Calculated properties

1. orthorhombic CdS2Zn (Pmc21): DFT-PBE lattice constant a 3.996 Å, lattice constant b 6.997 Å, lattice constant c 6.579 Å, density 4.368 g/cm³, mean distance to the nearest neighbour 2.411 Å
2. tetragonal Ag2HgSiTe4 (I-42m): DFT-PBE formation energy -0.12 eV per atom
3. Nb3MoO6 (R3): LDA (VWN) density of states within about 0.2 eV of the Fermi level 0.667 states/eV per atom
4. Co4B3 (C2/c), +3% biaxial strain in the (100) plane: DFT-PBE lattice constant a 6.160 Å, lattice constant b 5.052 Å, lattice constant c 7.885 Å, density 7.385 g/cm³, mean distance to the nearest neighbour 1.983 Å, shortest distance from B to its first shell of neighbours 1.879 Å
5. rhombohedral AlGa2InO6 (R3): HSE06@PBE theoretical smallest direct gap 4.395 eV
6. trigonal Cd2EuSb2 (P-3m1), at a pressure of 6 GPa: PBEsol+U (remark: doubtful) density of states within about 0.2 eV of the Fermi level 0.046 states/eV per atom, spin polarisation near the Fermi level 57.93 %
7. trigonal Al10MoW (P312), uniaxially strained by +2% along [11-20]: DFT-PBEsol lattice constant c 8.800 Å, density 4.956 g/cm³, mean distance to the nearest neighbour 2.735 Å, shortest distance from Mo to its first shell of neighbours 2.731 Å, longest distance from Mo to its first shell of neighbours 2.858 Å, mean transverse strain -0.391 %
8. orthorhombic MoTa (Cmmm): PET-OMat-S (machine-learned potential) volume 16.9 Å³ per atom
9. cubic Co2SiV3 (Fd-3m): DFT-PBE lattice constant a 10.57 Å
10. NaCsGeF6 (F-43m): HSE06@PBE theoretical smallest direct gap 8.158 eV
11. hexagonal AgSn (P63/mmc): DFT-PBEsol (remark: without LO-TO splitting) highest zone-center phonon frequency 192 cm⁻¹
12. monoclinic GaInN2 (Cm), uniaxially strained by -1.5% along [001]: GFN1-xTB (tight binding) energy relative to the unstrained cell 1.438 meV/atom, uniaxial stress, positive in tension -2.068 GPa
13. h-BN, uniaxially strained by +1% along [0001]: rev-vdW-DF2 volume 9.0 Å³ per atom [experimental value: unstrained BN (P63/mmc): volume 9.04 Å³/atom (diffraction)]
14. orthorhombic MgN2Si (Pna21), fixed MnSiN2 cell: DFT (LDA) hole mass (harmonic mean over directions) 1.417 m_e
15. 1T-PtSe2 (P-3m1), +1.5% (0001) biaxial strain: DFT (LDA) density of states within about 0.2 eV of the Fermi level 0.251 states/eV per atom, mean Fermi velocity 4.925 10⁵ m/s
16. tetragonal NbO6Sr2Ti (P4/mmm): DFT-PBEsol lattice constant a 3.963 Å, lattice constant c 7.916 Å, density 5.502 g/cm³, mean distance to the nearest neighbour 2.124 Å, shortest distance from Ti to its first shell of neighbours 1.966 Å, longest distance from Ti to its first shell of neighbours 1.982 Å
17. cubic O7Sb2Si2 (Fd-3m): SevenNet-0 (machine-learned potential) longitudinal speed of sound in a polycrystal 7.577 km/s, transverse speed of sound in a polycrystal 3.572 km/s, elastic Debye temperature 541.8 K
18. ZrSe2 (P-3m1), +2% uniaxial strain along [1-100], other dimensions held: DFT (LDA) (remark: without LO-TO splitting) highest zone-center phonon frequency 244 cm⁻¹
19. trigonal SSeZr (P3m1), uniaxially strained by +1.2% along [11-20]: hybrid DFT (HSE06) theoretical smallest direct gap 1.916 eV
20. tetragonal Ba3O9Pb2Ta (P4/mmm), fixed Ba3TaTi2O9 cell: DFT-PBE density of states within about 0.4 eV of the Fermi level 0.066 states/eV per atom
21. orthorhombic GaN2Y (Pmc21): SevenNet-l3i5 (machine-learned potential) (remark: without LO-TO splitting) highest zone-center phonon frequency 615 cm⁻¹
22. cubic MoRuV2 (Fm-3m): DFT-PBEsol volume 13.5 Å³ per atom
23. rhombohedral N5V2Zr3 (R-3m), at a pressure of 15 GPa: MACE-MPA-0 (machine-learned potential) volume 10.3 Å³ per atom
24. monoclinic AlGa6N7 (C2/m), (100)-plane biaxial strain: +1%, cell clamped out of plane: DFT (r2SCAN) (remark: doubtful) mean electron effective mass 0.26 electron masses
25. GeSiCSn (R3m), -2% biaxial strain in the (0001) plane: DFT-PBE volume 18.4 Å³ per atom
26. orthorhombic LiMn2NaS4 (Pmm2): AM05 (remark: not the ground state) density of states within about 0.2 eV of the Fermi level 0.455 states/eV per atom, spin polarisation near the Fermi level 58.83 %, largest spin moment on one atom 3.803 μB
27. InGaAsSb (Pmm2), +2.4% uniaxial strain along [100]: DFT-PBEsol volume 28.7 Å³ per atom
28. In7P6As (R3m): PET-OMat-S (machine-learned potential) volume 26.9 Å³ per atom
29. monoclinic GeO16TiZr6 (C2), -3.6% (001) biaxial strain: DFT (r2SCAN) theoretical smallest direct gap 4.078 eV
30. hexagonal MoReS4 (P-6m2): DFT (LDA) density of states within about 0.2 eV of the Fermi level 0.551 states/eV per atom
31. monoclinic CdHgTe5Zn3 (Cm): Stillinger-Weber (force field) volume 30.4 Å³ per atom
32. MgZnO2 (R3m), +1.5% biaxial strain in the (0001) plane, other dimensions held: DFT-PBE energy relative to the unstrained cell 4.739 meV/atom, mean in-plane stress, positive in tension 4.191 GPa